When orthorhombic Si<sub>2</sub>GeO<sub>6</sub> (space group C222, orthorhombic) (+0.8% biaxial strain in the (001) plane) is calculated with rigid-ion Morse (force field), the strain-induced change in total energy is 0.774 meV per atom and the average in-plane normal stress (+ tensile, − compressive) is 1.037 GPa.
In the lab, HfO2 (P21/c) shows a volume of 11.53 Å³/atom (diffraction). When monoclinic HfO<sub>2</sub> (space group C2/m, monoclinic) is calculated with GGA-PBE, the V/N is 14.5 Å³ per atom.
We ran LDA on CdZn2Te3 (space group P3m1) (+2% uniaxial strain along [1-100]) and found that its electron effective mass is 0.07 m0.
We ran LDA on L11 PtCu (space group R-3m) (+1% biaxial strain in the (0001) plane) (remark: doubtful) and found that its strain-induced change in total energy is 4.198 meV per atom.
When rhombohedral Ce<sub>2</sub>SrPbO<sub>6</sub> (space group R3, rhombohedral) (-1% biaxial strain in the (11-20) plane) is calculated with MACE-MPA-0 (machine-learned potential), the V/N is 16.5 Å³ per atom.
We ran rev-vdW-DF2 on rhombohedral Ge<sub>2</sub>BiSbTe<sub>5</sub> (space group R3m, rhombohedral) (-1% biaxial strain in the (0001) plane) and found that its V/N is 30.9 Å³ per atom.
When rhombohedral BiScSe<sub>2</sub>Te (space group R3m, rhombohedral) is calculated with PBE+D3(BJ) (remark: doubtful), the electron effective mass is 0.63 m0.
We ran r²SCAN on Sc2AlN3 (space group Immm) (+3% biaxial strain in the (001) plane) and found that its V/N is 11.0 Å³ per atom.
We ran SevenNet-0 (machine-learned potential) on CsLiTa2O6 (space group Pmm2) and found that its ΔE<sub>f</sub> is -2.63 eV atom⁻¹.
When monoclinic SnSiS<sub>2</sub>Se<sub>2</sub> (space group P2/m, monoclinic) is calculated with rev-vdW-DF2 (remark: doubtful), the directionally averaged hole effective mass (harmonic mean) is 0.975 m0.
When tetragonal YAlN<sub>2</sub> (space group P4/mmm, tetragonal) is calculated with GGA-PBEsol, the ΔE<sub>f</sub> is -1.16 eV atom⁻¹.
When Ge-IV (at 3 GPa) is calculated with revPBE, the theoretical band gap is 0.00 eV.